Compound; Symmetry; System; measured; Method; Remark; Result
TiPtIn; P-62m, #189; -; -; r²SCAN; -; net spin moment 0.15 Bohr magnetons per atom
W6PtCu; P4/mmm, #123; -; -; MACE-MPA-0 (machine-learned potential); -; E_f 0.13 eV atom⁻¹
C10H8I2N2Pt; C2/c, #15; at 2 GPa; -; r2SCAN+D3(BJ); without LO-TO splitting; highest phonon wavenumber at q = 0 (without LO–TO splitting) 3216 cm^-1
Zr3S2Se4; P3m1, #156; -; -; rev-vdW-DF2; doubtful: the gap is so narrow that the bands may be inverted; hole effective mass mh* harmonically averaged over directions 0.257 m_0
TiNiCo2; P4/mmm; at 2.5 GPa; -; rMS-RPBEl; -; "average DOS within approximately ±0.2 eV of the Fermi level 0.557 states/eV per atom; ⟨vF⟩ 3.022 10⁵ m/s; spin polarization near EF -82.83 %; maximum local spin moment 1.199 μ_B"
WNb3S7Te; Pm, #6; +1.2% biaxial strain in the (001) plane; -; rev-vdW-DF2; -; cell volume per atom 20.4 Å3/atom
ScSb2; P4/nmm, #129; -; -; GGA-PBEsol; -; cell volume per atom 24.0 Å3/atom
Co3Ni2; P4/mmm, #123; +0.75% biaxial strain in the (110) plane; -; r²SCAN; -; "average DOS within approximately ±0.2 eV of the Fermi level 0.758 states/eV per atom; spin polarization near EF -63.19 %; maximum local spin moment 1.925 μ_B"
HfZrB; C2/m; -; -; vdW-DF3-opt1; -; average DOS within approximately ±0.4 eV of the Fermi level 0.617 states/eV per atom
C12H6S6; C2/c, #15; on the lattice of C12H6Se6; -; rVV10; doubtful; hole effective mass mh* harmonically averaged over directions 3.701 m_0
Zr3S2Te2Se2; P1, #1; P1 order with 40% unlike pairs; -; GAM; doubtful: it includes the strain energy of another functional's geometry; energy measured from that of the P1 ordering with an unlike-pair fraction of 67% -0.591 meV atom⁻¹
Au2ZnSiS3Se; Cm, #8; -; -; r²SCAN; -; "strong optical absorption onset E_onset at 10 μm⁻¹ 2.689 eV; reflectance at 589 nm 26.93 %; index of refraction at 589 nm 3.128; extinction coefficient κ (λ = 589 nm) 0.290; index of refraction at 193 nm 2.083; extinction coefficient κ (λ = 193 nm) 1.753"
Ag3PO4; P-43n; +2.25% biaxial strain in the (001) plane; unstrained Ag3PO4 (P-43n): volume 13.68 Å³/atom (diffraction); BEEF-vdW; -; cell volume per atom 14.8 Å3/atom
GdVO4; P4/nbm, #125; -; -; SCAN+rVV10; -; net spin moment 1.17 Bohr magnetons per atom
In3Al2P5; C2/m; -1.2% biaxial strain in the (001) plane; -; GGA-PBEsol; -; "average DOS within approximately ±0.2 eV of the Fermi level 0.412 states/eV per atom; E_strained − E_unstrained 2.642 meV atom⁻¹; mean in-plane stress σ∥ (positive = tensile) -1.961 GPa"
Cs2KGaF6; Fm-3m, #225; +1% uniaxial strain along [001]; -; GGA-PBEsol; -; "E_strained − E_unstrained 0.183 meV atom⁻¹; uniaxial stress (tension positive) 0.607 GPa"